Calculated properties

Compound & Symmetry & System & Functional & Result & measured \\
\hline
tetragonal TaVW$_2$ & #123 & - & MACE-MPA-0 (machine-learned potential) & min. optical phonon freq. at Γ (imag. as negative) 130.1 1/cm & - \\
Mo & - & uniaxially strained by +3% along [111] & DFT (PBE) & density of states N(E) averaged over approximately E$_F$ ± 0.2 eV 0.619 states/eV per atom; average v$_F$ 8.083 10⁵ m/s; direction-averaged ω$_p$ 8.719 eV; Drude ħω_p (ab-plane component) 8.686 eV; ω$_p$ ∥ c 8.784 eV; bulk resistivity × MFP, directional mean 5.938 10⁻¹⁶ Ω m² & Mo (Im-3m): product of resistivity and mean free path = 7.7 10⁻¹⁶ Ω m² (film, 295 K, by Fuchs' model, Fuchs-Sondheimer fit of resistivity against thickness); unstrained Mo (Im-3m): plasma energy = 7.46 eV (Drude fit by eye to infrared optical constants), plasma energy = 7.2 eV (295 K, Drude fit), plasma energy = 7.5 eV \\
NaNbN2 & R-3m & - & DFT (r2SCAN) & conduction-band effective mass 0.63 m_e & - \\
tetragonal AlBN$_2$ & #115 & - & DFT (PBE) & incompressibility 258 GPa & - \\